| Compound | Symmetry | Functional | Remark | Cell volume per atom [Å^3/atom] | measured |
|---|---|---|---|---|---|
| tetragonal NaLaZr2O6 | P4/mmm | SevenNet-l3i5 (machine-learned potential) | - | 14.4 | - |
| berthierite (FeSb2S4) | - | PET-OMAD-S (machine-learned potential) | - | 19.0 | volume = 21.77 Å³/atom (diffraction) |
| tetragonal Ag | I4/mmm | GFN1-xTB (tight binding) | doubtful: it relaxed to a cell whose proportions differ from the given one's by over 8% | 19.1 | Ag (Fm-3m): volume = 16.87 Å³/atom (diffraction) |
| cubic NiCr2O4 | Fd-3m | DFT (PBEsol) | - | 9.9 | volume = 10.24 Å³/atom (302 K, diffraction) |